First-principles data

Compound	Space group	System	Method	Remark	Highest Γ-point phonon frequency [cm-1]	measured
alpha-tetrathiafulvalene (C6H4S4)	P21/c	at 2 GPa	r²SCAN+D3(BJ)	without LO-TO splitting	3241	-
TaPd2Au	R-3m	-	PET-MAD-S 1.6 (machine-learned potential)	without LO-TO splitting	199	-
Pd2Co3In2	C2/m	-	MACE-MPA-0 (machine-learned potential)	without LO-TO splitting	213	-
RhCuAl₂	P4/mmm	-	PBEsol	without LO-TO splitting	370	-
Sr₃Ca₃As₄N₂	P6̄2m	-	PET-OMAD-S+D3(BJ) (machine-learned potential)	without LO-TO splitting	383	-
ordered Ba₀.₇₅Ca₀.₂₅Te	P4/mmm	-	PBEsol	without LO-TO splitting	157	-
Sr₂ScTaO₆	P4/mmm	-	PBEsol	without LO-TO splitting	801	-
LuPt5As	P4/mmm	-	PET-OMat-S (machine-learned potential)	without LO-TO splitting	222	-
ZrRh₅	Cmmm	-	MACE-MPA-0 (machine-learned potential)	without LO-TO splitting	195	-
MoAg₂	Immm	-	SevenNet-0 (machine-learned potential)	without LO-TO splitting	153	-
Al₄Te₂SeS	R3m	-	rVV10	without LO-TO splitting	431	-
Li₄SnS₄	I4̄2m	-	PET-OMAD-S (machine-learned potential)	without LO-TO splitting	392	-
C₉H₅F₃MoO₃	P1	-	HSE06+D3(BJ)	without LO-TO splitting	3296	highest zone-centre phonon 3126 cm⁻¹ (ATR infrared spectroscopy)
TaTiSi	P4/nmm	-	MACE-MPA-0 (machine-learned potential)	without LO-TO splitting	352	-
Ba₂IrPtSe₆	Fm3̄m	-	MACE-MPA-0 (machine-learned potential)	without LO-TO splitting	189	-
GaAl₄B₃Sb₈	Cm	-	SevenNet-0 (machine-learned potential)	without LO-TO splitting	496	-
InB₄P₂As₃	Imm2	-	GFN1-xTB (tight binding)	doubtful: it relaxed to a cell whose proportions differ from the given one's by over 8%; without LO-TO splitting	763	-
Mo₁₅Ru	Pm3̄m	-	PET-OMat-S (machine-learned potential)	without LO-TO splitting	250	-
Pr₂CuN₃	Immm	-	SevenNet-0 (machine-learned potential)	without LO-TO splitting	560	-
TaCu	Pm3̄m	-	LDA	without LO-TO splitting	150	-
Cd₂Mg₄S₃Se₃	P3m1	-	PBEsol	without LO-TO splitting	373	-
AgAu2AsTe4	I-42m	-	PET-MAD-S 1.6 (machine-learned potential)	without LO-TO splitting	168	-
C₂₀H₁₂N₄S₄	C2/c	at 2 GPa	PET-OMat-S+D3(BJ) (machine-learned potential)	without LO-TO splitting	3201	-
HfFe₅	F4̄3m	-	LDA	without LO-TO splitting	425	-